Simulation summary

| compound | symmetry | case | functional | result | experiment |
|---|---|---|---|---|---|
| RhSn2 | I4/mcm | (001) biaxial strain, ε = +2% | r²SCAN+D3(BJ) | volume 19.9 Å^3/atom | unstrained RhSn2 (I4/mcm): volume = 19.37 Å³/atom (diffraction) |
| Pb4SnSTe4 | R3m | - | HSE06 hybrid DFT | computed Eg (direct) 0.742 eV; hole effective mass (harmonic mean over directions) 0.111 m_e | - |
| Ta4CN | P-3m1 | - | r2SCAN meta-GGA | volume 13.6 Å^3/atom | - |
| beta-HgS | F-43m | +2% biaxial strain in the (001) plane | optPBE-vdW | frequency of the lowest Γ-point optical mode (negative values denote imaginary frequencies) 137.1 cm^-1 | - |
| Hf3BN2 | Immm | (001) biaxial strain, ε = -2.25% | TM | N(E) within ~0.2 eV of EF 0.246 states/eV per atom; total energy per atom referenced to zero strain 22.03 meV per atom; average in-plane stress (tensile positive) -13.14 GPa | - |
| Ba5La | P4/mmm | - | r2SCAN meta-GGA | highest zone-center phonon frequency of the computed cell 78.58 cm^-1 | - |
| Au2AgZn | C2/m | - | DFT-LDA | N(E) within ~0.2 eV of EF 0.279 states/eV per atom; Fermi-surface average of vF 10.57 10⁵ m/s | - |
| RaMgPH | P3m1 | -0.5% biaxial strain in the (0001) plane | HSE06 hybrid DFT | frequency of the lowest Γ-point optical mode (negative values denote imaginary frequencies) 119.7 cm^-1 | - |
| Ba2HfTaO6 | Fm-3m | - | r²SCAN+rVV10 | N(E) within ~0.2 eV of EF 0.201 states/eV per atom | - |
| In2GaP2Sb | P3m1 | - | HSE06 hybrid DFT | ΔEf -0.22 eV/atom | - |
| RbNaTeBr6 | P312 | - | DFT (PBEsol) | ΔEf -1.10 eV/atom | - |
| Ag2RhCu | P4mm | - | r²SCAN+SOC | computed bandgap energy 0.00 eV | - |